Computed values

formula, symmetry, theory, remark, result, experimental value
orthorhombic Ba2SiO4, "Pnma, no. 62", optB86b-vdW, doubtful: it includes the strain energy of another functional's geometry, formation energy per atom -3.20 eV atom⁻¹, "formation enthalpy -2287.8 kJ/mol, or -3.3874 eV/atom (298 K)"
vacancy-ordered double perovskite Rb2TeCl6, -, PBEsol0, -, calculated largest energy gap near the Fermi level 4.273 eV; calculated occupied-unoccupied gap 4.273 eV, "optical gap 2.38 eV (300 K, diffuse reflectance)"